{"compound": "CdGeAs2", "system": "(110) film, about 8 Å thick (on the ordered crystal's own axes), with P for the outermost As", "method": "PBEsol", "conduction band minimum below the vacuum level [eV]": 4.49}
{"compound": "MoC", "space_group": "P63/mmc", "method": "PBE", "electronic DOS in a window of about ±0.2 eV centered on the Fermi energy [states/eV per atom]": 0.379, "mean Fermi velocity ⟨v_F⟩ [10⁵ m/s]": 3.608}
{"compound": "rhombohedral iron platinum (11-20)", "space_group": "R-3m, no. 166", "system": "5.4 Å thin film", "method": "PBEsol", "electronic DOS in a window of about ±0.2 eV centered on the Fermi energy [states/eV per atom]": 0.949, "spin polarisation near the Fermi level [%]": -62.38, "max. atomic spin moment m_s [μ_B]": 3.065}
{"compound": "trigonal Al1 As1 Ga2 Sb2", "space_group": "P3m1, no. 156", "method": "SCAN", "remark": "doubtful: it includes the strain energy of another functional's geometry", "enthalpy of formation [eV atom⁻¹]": -0.22}
{"compound": "pyrite palladium diselenide (100)", "system": "6.2 Å thin film", "method": "PBEsol", "mean NN distance [Å]": 2.465, "slab thickness d between the centres of the outermost atoms [Å]": 4.627, "minimum interatomic distance [Å]": 2.440}
{"compound": "β-potassium bismuth sulfide", "system": "neutral Bi on the S site, 28-atom host supercell", "measured": "KBiS2 (R-3m): optical gap 1.55 eV (at room temperature, by diffuse reflectance, on a powder)", "method": "PBEsol", "theoretical maximum gap around the Fermi energy [eV]": 0.893, "theoretical gap between the highest occupied and lowest unoccupied levels [eV]": 0.000}
{"compound": "orthorhombic WMo intermetallic", "space_group": "Cmmm, no. 65", "system": "(100) face, 6.3 Å thin film", "method": "MACE-MPA-0 (machine-learned potential)", "surface formation energy [J m⁻²]": 3.65}
{"compound": "MnP2SnS6", "system": "sheet", "method": "HSE06", "magnetic moment [μ_B/atom]": 0.50}
{"compound": "S1 Sb6 Se4 Te4", "system": "Si-for-Sb substitution (site 3 of 4) in a sheet, dopant: Si, 16.7%", "method": "r2SCAN+D3(BJ)-ATM", "remark": "doubtful", "net spin magnetic moment per cell [μ_B]": 1}
{"compound": "Si4GeC3", "space_group": "P-43m", "method": "PBEsol", "ΔH_mix relative to SiGe (F-43m) and SiC (F-43m) [meV atom⁻¹]": 389.2}
{"compound": "Nb4As3P", "space_group": "Cm", "system": "Se substituting for P, 1 in 6", "method": "r2SCAN+D3(BJ)-ATM", "remark": "doubtful: it includes the strain energy of another functional's geometry", "substitution energy [eV]": 0.53}
{"compound": "SnPt2S3Se3", "space_group": "P3m1", "system": "neutral Sn interstitial, 36-atom cell", "method": "LDA", "theoretical gap between the highest occupied and lowest unoccupied levels [eV]": 0.000}
{"compound": "hexagonal SrAu2 intermetallic", "space_group": "P6/mmm, no. 191", "system": "(11-20) face, 4.8 Å thin film", "method": "PBE", "surface formation energy [J m⁻²]": 0.70}
{"compound": "orthorhombic Ge1 Si1", "space_group": "Fmmm, no. 69", "method": "MS2", "remark": "doubtful", "electronic DOS in a window of about ±0.4 eV centered on the Fermi energy [states/eV per atom]": 0.322}
{"compound": "hexagonal chromium molybdenum nitride CrMoN2", "space_group": "P63/mmc, no. 194", "system": "Ti-for-Mo substitution, dopant: Ti, 25%", "method": "PBE", "electronic DOS in a window of about ±0.4 eV centered on the Fermi energy [states/eV per atom]": 0.610}
{"compound": "arsenopyrite (iron arsenic sulfide)", "system": "(010) face, 14.0 Å thin film", "method": "PBEsol", "remark": "doubtful", "conduction band minimum below the vacuum level [eV]": 4.74}